Task: estimate the PBEsol result for LiF.
Answer: V/N 8.0 Å³/atom
Experimentally, LiF (Fm-3m) has a volume of 8.17 Å³/atom (diffraction).

Task: estimate the rVV10 result for wurtzite BN.
Answer: V/N 6.0 Å³/atom
When BN (F-43m) is measured, the volume is 5.91 Å³/atom (diffraction).

Task: estimate the PBE result for CsCl-type RuTi.
Answer: V/N 14.7 Å³/atom
Experiment gives RuTi (Pm-3m) a volume of 14.47 Å³/atom (diffraction).

Task: estimate the PBEsol result for TiAl in P-3m1, trigonal ((4+4) SL).
Answer: ρ_calc 3.767 g cm⁻³, average nearest-neighbor distance ⟨d_NN⟩ 2.812 Å, a 2.881 Å, unit-cell parameter c 18.35 Å, mean nearest-neighbour (NN) distance of titanium for a coordination number of 12 2.850 Å and mean nearest-neighbour (NN) distance of aluminum for a coordination number of 12 2.865 Å
When TiAl (P4/mmm) is measured, the density is 3.91 g/cm³.

Q: What does r2SCAN give for L12 AlCu3 in Pm-3m, cubic?
A: The D(E) averaged from about 0.4 eV below to about 0.4 eV above E_F is 0.284 states/eV per atom.

Task: estimate the LDA result for Na2In2Se3S in Cm, monoclinic.
Answer: hole conductivity effective mass (directional harmonic mean) 0.614 m_e and mixing energy relative to NaInS2 and NaInSe2 in the R-3m structure 5.919 meV/atom

Q: What does PBEsol give for beta-SrCN2 in R-3m, rhombohedral (biaxially strained by +1.6% in the (0001) plane)?
A: The a is 4.009 Å, the unit-cell parameter c is 14.91 Å, the ρ_calc is 3.064 g cm⁻³, the average nearest-neighbor distance ⟨d_NN⟩ is 1.586 Å, the minimum distance from Sr to its nearest neighbors is 2.629 Å and the largest Sr–ligand distance in the first coordination shell is 2.629 Å.
As measured, unstrained SrCN2 (R-3m) has a = 3.973, c = 15.028 Å (293 K, diffraction).

Q: What does PBE give for rocksalt TaC?
A: The V/N is 11.2 Å³/atom.
In the lab, TaC (Fm-3m) shows a volume of 11.04 Å³/atom (diffraction).

Q: What does PBE+D3(BJ) give for 2H-SnS2 (biaxially strained by +1% in the (0001) plane)?
A: The Voigt–Reuss–Hill shear modulus is 22.70 GPa, the modulus of elasticity (Hill average) is 55.72 GPa, the elastic tensor component C11 is 118.4 GPa, the elastic tensor component C12 is 30.06 GPa and the elastic tensor component C13 is 13.76 GPa.

Task: estimate the r2SCAN result for antifluorite Mg2Si (-1.5% uniaxial strain parallel to [110]).
Answer: energy relative to the unstrained structure 1.821 meV/atom and uniaxial stress (+ tensile, − compressive) -1.854 GPa

Q: What does PET-OMat-S (machine-learned potential) give for MgZnO2 in P-6m2?
A: The V/N is 11.6 Å³/atom.

Task: estimate the HSE06@PBE result for Rb2PtC2 in P-3m1.
Answer: calculated lowest direct bandgap 1.850 eV

Q: What does PBEsol give for MgCdSe2 in R3m, rhombohedral (lattice fixed to that of MgZnSe2)?
A: The minimum optical phonon frequency ω_min at the Γ point (imaginary modes negative) is 13.32 cm⁻¹.

Task: estimate the PBEsol result for TiAgGa2 in P-6m2, hexagonal.
Answer: bulk modulus B 114 GPa

Task: estimate the PET-OMat-S (machine-learned potential) result for rhombohedral Al4C3 in R-3m, rhombohedral (external pressure of 2 GPa).
Answer: V/N 11.5 Å³/atom
Experimentally, Al4C3 (R-3m) at ambient pressure has a volume of 11.42 Å³/atom (diffraction).

Q: What does r2SCAN give for LaCu2 in P6/mmm, hexagonal?
A: The V/N is 20.6 Å³/atom.
In experiments on it, the volume is 20.76 Å³/atom (diffraction).